Compound, Space group, System, Theory, Remark, Result, measured
NaCaP, P4/nmm, -, DFT (PBEsol), -, hole mass (harmonic mean over directions) 3.585 m_e, -
Pb3Sn3SeS5, Cm, -0.75% equibiaxial strain in (100), DFT (PBEsol), -, computed band gap 0.24 eV, -
AsNS2F6, C2/m, -, PET-OMat-S+D3(BJ) (machine-learned potential), -, lowest optical phonon at the zone centre (negative if imaginary) 41.61 cm⁻¹, -
Y2Ir6B, Fm-3m, -, HSE06 hybrid DFT, -, computed band gap 0.00 eV, -
CaAg2Se2, P-3m1, -, HSEsol, -, computed band gap 1.44 eV, -
ordered In0.25Ga0.5Al0.25As, Pmm2, +0.8% equibiaxial strain in (001), HSE06 hybrid DFT, without LO-TO splitting, highest zone-center phonon 370 cm⁻¹, -
TiC, P-6m2, -, HISS, -, density of states within about 0.2 eV of the Fermi level 0.098 states/eV per atom, -
BaZnSnSi2, I-4m2, -, HSE03, -, density of states within about 0.2 eV of the Fermi level 0.321 states/eV per atom, -
V2Al, I4/mmm, -, rev-vdW-DF2, without LO-TO splitting, highest zone-center phonon 345 cm⁻¹, -
δ-Pd2Al3, -, +1% equibiaxial strain in (11-20), PET-OMat-S (machine-learned potential), -, lowest optical phonon at the zone centre (negative if imaginary) 130.9 cm⁻¹, -
NbVS5, P2_1/m, -, rVV10, -, formation energy -0.77 eV per atom, -
SrPt3In2, P6/mmm, -, HSE06 hybrid DFT, -, volume 21.0 Å³ per atom, -
tetragonal PbTiO3, -, "(110)-plane biaxial strain: +4.5%, cell clamped out of plane", MACE-MPA-0 (machine-learned potential), doubtful: it relaxed to a cell whose proportions differ from the given one's by over 8%, "energy relative to the unstrained cell 30.58 meV/atom; mean in-plane stress, positive in tension 6.784 GPa", -
Fe3PtB2, Fmm2, -, optB86b-vdW, -, density of states within about 0.2 eV of the Fermi level 0.594 states/eV per atom; spin polarisation near the Fermi level -20.29 %; largest spin moment on one atom 2.203 μB, -
WHfVO6, P312, -, PET-OMat-S (machine-learned potential), not the ground state; without LO-TO splitting, highest zone-center phonon 760 cm⁻¹, -
K3Sc3Se2STe3, Cm, +0.8% uniaxial strain along [100], DFT (PBEsol), -, "energy relative to the unstrained cell 0.327 meV/atom; uniaxial stress, positive in tension 0.475 GPa", -
Mn3Si, P63/mmc, -, r2SCAN meta-GGA, not the ground state; doubtful, volume 13.0 Å³ per atom, Mn3Si (Fm-3m): volume 11.67 Å³/atom (diffraction)
CuAgCd2Ga2Se6, P1, -, r²SCAN+rVV10, -, energy of mixing from AgCdGaSe3 and CuCdGaSe3 in the Cm structure 5.191 meV/atom, -
LaZn2Ge2, C2/m, -, HSE12s, -, computed band gap 0.00 eV, -
V2Cu3, I4/mmm, -, WC, -, density of states within about 0.2 eV of the Fermi level 0.998 states/eV per atom, -
CaSc2ZrO6, R3, -, HSE06 hybrid DFT, -, computed smallest direct gap 6.193 eV, -
LaWN3, Pmc21, -, DD-r²SCANH, -, computed band gap 1.19 eV, LaWN3 (R3c): band gap 1.2 eV (powder)
ordered Sc0.875In0.125N, P4/mmm, -, HSE06 hybrid DFT, -, computed band gap 1.06 eV, -
V2AlC, R-3m, fixed Ti2AlC cell, WC, -, computed band gap 0.00 eV, "unstrained V2AlC (MAX phase, P63/mmc): band gap 0 eV (a metal, no gap)"
In4As3Bi, Amm2, -, AM05, -, volume 30.8 Å³ per atom, -
Y2Sc3AgSe8, R3m, -, DFT (PBEsol), without LO-TO splitting, highest zone-center phonon 281 cm⁻¹, -
TlCl2Br, Cm, at 3 GPa, B1WC, -, computed band gap 2.86 eV, -
CaPdAg, Imma, fixed CaPdCu cell, rev-vdW-DF2, -, computed band gap 0.00 eV, -
K2MoOF5, I4mm, -, PET-OMat-S (machine-learned potential), -, volume 18.2 Å³ per atom, -
Li3AuSe2, R-3c, -, MACE-MPA-0 (machine-learned potential), -, formation energy -0.95 eV per atom, -
AgNaCu2Se2, P-3m1, -, HSE06 hybrid DFT, doubtful, computed band gap 0.54 eV, -
ordered Cs0.5K0.5InPb, P4mm, -, DFT-LDA, doubtful, density of states within about 0.2 eV of the Fermi level 0.171 states/eV per atom, -